First-principles data

RuO2 (Pa-3) by revPBE -> bulk elastic modulus 265 GPa; vs experiment: bulk modulus = 399 GPa (cubic Pa-3)
Hg3 Se4 Tl2 (C2/c) by LAK -> lattice parameter a 12.751 angstrom, b 7.059 angstrom, cell length c 14.457 angstrom, lattice parameter β 114.56 °
rock salt strontium monotelluride (Fm-3m) by AM05 -> calculated E_g (direct) 2.41 eV; vs experiment: smallest direct gap = 3.6 eV (optical spectroscopy)
Eu1 Ge1 K1 S4 (P21) by revPBE -> volume per atom 29.1 A^3/atom; vs experiment: volume = 25.33 Å³/atom (167 K, diffraction)
coloradoite (mercury(II) telluride) by optB86b-vdW -> TO phonon frequency at Γ 103 cm^-1; vs experiment: zone-centre TO phonon = 116 cm⁻¹ (zincblende, 300 K)
gallium(III) antimonide, on the r2SCAN+rVV10 structure by DD-r²SCANH with spin-orbit coupling -> calculated band gap 0.57 eV; vs experiment: band gap = 0.8 eV (80 K, optical absorption edge)
HgSO4 (Pmn21) by vdW-DF2 -> volume per atom 14.1 A^3/atom; vs experiment: volume = 12.65 Å³/atom (diffraction)
Cr5Ge3 (I4/mcm) by revPBE (remark: in its own antiferromagnetic order) -> total magnetic moment per atom 0.00 μB/atom
Ce1 P12 Ru4 (Im-3) by hybrid DFT (HSE06) -> enthalpy of formation -0.86 eV per atom
alpha-anhydrous cadmium sulfate by BLYP -> calculated band gap 2.85 eV
cubic perovskite caesium calcium chloride (Pm-3m) by DFT (r2SCAN) -> enthalpy of formation -2.62 eV per atom
Cd1 I6 Tl4 (P4/mnc), on the r2SCAN+rVV10 structure by B3LYP (remark: it relaxed far from the starting structure) -> calculated band gap 3.08 eV; vs experiment: band gap = 2.8 eV
BaSi2O5 (Pnma) by PBE+D3 -> ion-clamped dielectric constant 2.77
CdI2-type TiCl2 (P-3m1), on the r2SCAN+U+rVV10 structure by RPA (remark: it relaxed far from the starting structure; from hcp Ti and Cl₂ molecules) -> enthalpy of formation -1.66 eV per atom; vs experiment: formation enthalpy = -504 kJ/mol (298 K)
α-quartz-type gallium(III) arsenate (P3121) by HSEsol -> bulk elastic modulus 34 GPa
zinc-blende BeS (F-43m) by rev-vdW-DF2 -> lattice parameter a 4.861 angstrom; vs experiment: a = 4.863 Å (zinc blende, 298 K, X-ray diffraction)
β-SrCN2 (R-3m) by B3LYP -> enthalpy of formation -0.95 eV per atom; vs experiment: SrCN2 (phase not stated): formation enthalpy = -72.5 kcal/mol (298 K)
Ga4 Ge1 Pb4 S12 (P-421c) by vdW-DF-cx -> volume per atom 23.1 A^3/atom; vs experiment: volume = 23.43 Å³/atom (293 K, diffraction)
scheelite lutetium lithium fluoride by HSEsol -> calculated band gap 10.01 eV; vs experiment: band gap = 10.4 eV (scheelite, single crystal)
pyrophanite (manganese metatitanate) by PBE+U (remark: the highest of several in any direction) -> LO phonon frequency at Γ 718 cm^-1
C14 ScMn2 (P63/mmc) by PBE+D3 -> lattice parameter a 4.830 angstrom, cell length c 8.058 angstrom; vs experiment: a = 5.03, c = 8.19 Å (MgZn2 type (C14))
defect stannite HgIn2Te4, on the r2SCAN+rVV10 structure by hybrid DFT (HSE06) (remark: on the structure from r²SCAN+rVV10) -> ion-clamped dielectric constant 9.20; vs experiment: electronic permittivity = 8.53 (defect stannite, single crystal, along c, 300 K, infrared reflectivity)
rock salt zirconium(III) nitride by DFT-LDA -> second-order elastic constant C33 622 GPa, second-order elastic constant C44 126 GPa, second-order elastic constant C66 126 GPa; vs experiment: C44 = 138 GPa (rock salt)
CrBr3 (R-3) by DFT (PBEsol) -> calculated E_g (direct) 1.46 eV; vs experiment: optical gap = 1.68 eV (4.2 K, optical absorption)
hcp lutecium by revPBE+D3 -> longitudinal sound speed 3.04 km/s, v_T 1.85 km/s, Debye temperature (Θ_D) 201 K; vs experiment: longitudinal speed of sound = 2.765 km/s (293 K), transverse speed of sound = 1.574 km/s (293 K), Debye temperature = 183.2 K (calorimetric, value at 0 K)
iridarsenite (iridium diarsenide) (P21/c) by r²SCAN+rVV10, corrected for spin-orbit coupling -> enthalpy of formation -0.55 eV per atom
elemental silicon by hybrid DFT (HSE06) -> lattice parameter a 5.437 angstrom; vs experiment: a = 5.43 Å (cubic)
Heusler Mn2VAl (Fm-3m) by DFT (r2SCAN) -> enthalpy of formation -0.36 eV per atom
rock salt calcium monosulfide (Fm-3m) by BLYP -> volume per atom 24.2 A^3/atom; vs experiment: volume = 23.03 Å³/atom (diffraction)
CdO (Fm-3m) by BEEF-vdW (remark: without LO-TO splitting) -> highest-frequency Γ mode without LO–TO splitting 228 cm^-1; vs experiment: highest zone-centre phonon = 262 cm⁻¹ (rocksalt, infrared measurements)
tellurobismuthite (dibismuth tritelluride), on the r2SCAN+rVV10 structure by CAM-B3LYP -> calculated band gap 2.87 eV; vs experiment: band gap = 0.13 eV (298 K)
calcium zinc oxysulfide (P63mc) by AM05 -> lattice parameter a 3.735 angstrom, cell length c 11.297 angstrom; vs experiment: a = 3.755 Å (hexagonal)